Compound	Symmetry	System	Method	Volume [Å³/atom]	lab value
SnBiF	P-6m2	-	GGA-PBEsol	21.4	-
MnFe2Ni3	Pmmm	ε_biax = +0.75% in the (100) plane	GGA-PBEsol	10.8	-
MoSnTe4	P3m1	-	rVV10	30.1	-
Zn4ZrN2As2	P4/mmm	-	GGA-PBEsol	15.1	-
cubic strontium zirconium trioxide	-	-	revPBE	14.7	SrZrO3 (Pnma): volume 13.79 Å³/atom (diffraction)
Ba2Hf2O5S	I4/mmm	-	GGA-PBE	16.4	-
HfZrTa2O8	Pm	-3% uniaxial strain along [100]	PET-MAD-S 1.6 (machine-learned potential)	11.1	-
Hf8O13	R-3	ε_biax = -1.6% in the (10-10) plane	PET-MAD-S 1.6+D3(BJ) (machine-learned potential)	13.8	-
LiMnAs	P4/nmm	ε_biax = +0.5% in the (001) plane	rSCAN	18.2	unstrained LiMnAs (P4/nmm): volume 18.72 Å³/atom (diffraction)
Ru3RhCo2Al6	Cmmm	-	GGA-PBEsol	12.7	-
ordered Ge0.5Si0.5O2	C2	ε_biax = -3% in the (001) plane	GGA-PBEsol	14.8	-
Ge2SiC	P-6m2	-	r2SCAN+rVV10	22.2	-
ordered HgSe0.25Te0.75	R3m	-	Stillinger-Weber (force field)	32.2	-
Al2GaP2As	P3m1	ε_biax = +1.5% in the (10-10) plane	PET-OMAD-S (machine-learned potential)	21.6	-
ordered Sc0.5Ga0.5N	P4/mmm	-	MACE-MPA-0 (machine-learned potential)	10.8	-
tripotassium orthovanadate	I-42m	at a pressure of 4 GPa	GGA-PBE	19.0	K3VO4 (I-42m) at ambient pressure: volume 17.82 Å³/atom (diffraction)
AlB2-type niobium diboride	-	ε_biax = +1.2% in the (0001) plane	PET-OMAD-S (machine-learned potential)	9.3	-
TiTa	Cmmm	-	GGA-PBE	17.7	-
Ge2BiInTe5	R3m	-	rev-vdW-DF2	30.7	-
ordered Sn0.125Si0.375Ge0.5	Amm2	-	CHGNet 0.3.0 (machine-learned potential)	23.8	-
CuAl3	I4/mmm	-	GGA-PBEsol	14.8	-
CrW2CN2	Amm2	uniaxial [100] strain of +1%	PET-OMat-S (machine-learned potential)	9.9	-
ordered Si0.5Ge2.5Sb4	Pm	-	SCAN	30.6	-
PtAu	Pm-3m	-	PBE+rVV10L	16.6	-